Compound & Space group & Case & Method & Cell volume per atom [Å^3/atom] & measured \\
\hline
CaF2-type CoSi2 & - & +2% equibiaxial strain in (001) & DFT-PBEsol & 12.7 & unstrained CoSi2 (Fm-3m): volume 12.87 Å³/atom (diffraction) \\
Hf2ZrTiO8 & #111 & +1.5% equibiaxial strain in (001) & DFT-PBEsol & 10.9 & - \\
Ti3V3C4 & #156 & - & DFT (LDA) & 10.8 & - \\
Ni2GeSi & #11 & P = 2.5 GPa & DFT-PBEsol & 12.3 & - \\